1. orthorhombic BaLa2MgO5 (Immm, orthorhombic): HSE E_f -3.13 eV/atom
2. tetragonal Sr2CuCoO5 (I4mm, tetragonal): r²SCAN E_f -1.85 eV/atom
3. RaAu2 (P6/mmm): r²SCAN E_f -0.75 eV/atom
4. monoclinic Al2HfO5 (P2/m, monoclinic): r²SCAN E_f -3.37 eV/atom
5. NiAs-type nickel bismuthide (P63/mmc, hexagonal): GGA-PBE E_f -0.02 eV/atom [expt.: formation enthalpy -7.4 kJ/mol (298.15 K, solution calorimetry in liquid Bi)]
6. rhombohedral Cs13S2 (R-3, rhombohedral): r²SCAN E_f -0.44 eV/atom
7. monoclinic SrMg2In2N4 (Cm, monoclinic): r²SCAN E_f -0.57 eV/atom
8. rhombohedral ScNb2B4C (R-3m, rhombohedral): r²SCAN E_f -0.84 eV/atom
9. zabuyelite (dilithium carbonate): HSE06+D3 E_f -2.02 eV/atom [expt.: formation enthalpy -1215.9 kJ/mol (298 K)]
10. hexagonal aurous cyanide (P6mm, hexagonal): optB86b-vdW E_f 0.38 eV/atom
11. rock-salt CaTe (Fm-3m): HSE E_f -1.85 eV/atom [expt.: formation enthalpy -63 kcal/mol]
12. trigonal CsNaAc2O4 (P3m1, trigonal): GGA-PBEsol E_f -2.54 eV/atom
13. NaYMo2O8 (I-4): HSE E_f -2.43 eV/atom
14. hexagonal Mg6PdGa2 (P-62m, hexagonal): GGA-PBEsol E_f -0.28 eV/atom
15. cubic ordered CaMg0.75Hg0.25 (Im-3m, cubic): r²SCAN E_f -0.19 eV/atom
16. tetragonal AgHg2PBr2 (I-42d, tetragonal): r2SCAN+D4 E_f -0.34 eV/atom
17. orthorhombic KBaIr4Sb4 (Cmmm, orthorhombic): r2SCAN+rVV10 E_f -0.44 eV/atom
18. tetragonal Y2ZnO2 (I4/mmm, tetragonal): r²SCAN E_f -2.57 eV/atom
19. orthorhombic Na2PtS2 (Cmc21, orthorhombic): r²SCAN E_f -1.03 eV/atom
20. monoclinic Rb2Be2O3 (C2/c, monoclinic): r2SCAN+rVV10 E_f -2.28 eV/atom
21. orthorhombic hydrogen chloride: r2SCAN+rVV10 E_f -0.63 eV/atom
22. TaNF (Pmmn): r2SCAN+rVV10 E_f -2.04 eV/atom
23. ZrSb (P213): r2SCAN+rVV10 E_f -0.84 eV/atom
24. tetragonal ThNi2Si2 (I4/mmm, tetragonal): r²SCAN E_f -0.86 eV/atom
25. trigonal Ca2SnSbI5 (P3m1, trigonal): r2SCAN+rVV10 E_f -1.27 eV/atom
26. hexagonal antimony(V) chloride (P63/mmc, hexagonal): r2SCAN+D4 E_f -0.86 eV/atom
27. monoclinic NaScCl4 (P2/c, monoclinic): HSE06+D3 E_f -2.31 eV/atom
28. cubic CuBe2 (Fd-3m, cubic): r²SCAN E_f -0.15 eV/atom
29. tetragonal NbFeCo2 (P4/mmm, tetragonal): GGA-PBE E_f -0.12 eV/atom
30. hexagonal Nb3Re3Si2C (P-62m, hexagonal): r²SCAN E_f -0.36 eV/atom
31. orthorhombic KAuTe (Pmma, orthorhombic): r²SCAN E_f -0.76 eV/atom
32. rhombohedral indium(II) telluride (R3m, rhombohedral): HSE E_f -0.46 eV/atom [expt.: InTe (I4/mcm): formation enthalpy -71.2 kJ/mol (298.15 K, direct synthesis in a calorimetric bomb)]